Computed values

Crystal  Space group  Case  experiment  Method  Remark  Result
GdMnO3  Pnma  -  volume 11.59 Å³/atom (diffraction)  PBE0  -  volume per atom 11.6 Å³ per atom
Re2P  Pnma  -  -  r2SCAN+D3  -  heat of formation -0.35 eV atom⁻¹
C11b Si2W  -  -  formation enthalpy -22 kcal/mol (C11 tetragonal)  vdW-DF3-opt2  -  heat of formation -0.32 eV atom⁻¹
matlockite-type BiBrO  -  -  volume 20.64 Å³/atom (diffraction)  vdW-DF3-opt2  -  volume per atom 21.0 Å³ per atom
rhombohedral perovskite CsGeI3  -  geometry optimized at the r²SCAN+rVV10 level  band gap 1.6 eV  G0W0@HSE06  -  calculated electronic band gap 1.52 eV
spinel Na2O4W  -  -  a = 9.13 Å (spinel, 298 K)  HSEsol  -  lattice parameter along the a axis 9.057 Å
bcc Fe  -  -  volume 11.76 Å³/atom (298 K, diffraction)  revPBE+D3  -  volume per atom 11.0 Å³ per atom
ferroelectric Bi2Nb2O9Sr  -  single point on the r2SCAN geometry  band gap 3.43 eV (orthorhombic)  r2SCANh  -  calculated smallest valence-to-conduction band separation at the same k-point 3.54 eV
GdPt  Pnma  -  a = 7.088, b = 4.499, c = 5.591 Å (polycrystal, diffraction, on the paper's own axes)  r2SCANh  -  lattice parameter along the a axis 7.136 Å; lattice parameter b 4.530 Å; cell parameter along the c axis 5.590 Å
α-Hf  -  -  longitudinal speed of sound 3.86 km/s (ultrasonic), transverse speed of sound 2000 m/s (hcp), Debye temperature 252 K (99.96% purity)  vdW-DF-cx  -  speed of sound for longitudinal waves 3.73 km/s; shear-wave speed 2.03 km/s; Debye temperature θD 242 K
AsGd  Fm-3m  -  volume 25.08 Å³/atom (diffraction)  vdW-DF3-opt2  -  volume per atom 25.0 Å³ per atom
xenotime O4PTm  -  -  a = 6.829, c = 5.98 Å (diffraction)  rVV10  -  lattice parameter along the a axis 6.865 Å; cell parameter along the c axis 6.043 Å
V6O13  C2/m  -  a = 11.922, b = 3.68, c = 10.138 Å (on the paper's own axes)  r2SCAN+U  -  lattice parameter along the a axis 11.919 Å; lattice parameter b 3.662 Å; cell parameter along the c axis 10.144 Å; unit cell parameter beta 100.83 °
BiIO4  Pca21  -  a = 5.658, b = 11.039, c = 5.748 Å (296 K, diffraction, on the paper's own axes)  optB86b-vdW  -  lattice parameter along the a axis 5.643 Å; lattice parameter b 11.053 Å; cell parameter along the c axis 5.721 Å
FeBr2  P-3m1  -  saturation moment per atom 1.416 μB (in a saturating field, 4.2 K, magnetization above the metamagnetic transition at 3.15 T)  r2SCAN+D3  D3 may have made this false; in its own antiferromagnetic order  net magnetization 0.00 μB/atom
Cs2SO4  Pnma  -  a = 8.218, b = 6.244, c = 10.916 Å (diffraction, on the paper's own axes)  HSE06  -  lattice parameter along the a axis 8.372 Å; lattice parameter b 6.291 Å; cell parameter along the c axis 11.064 Å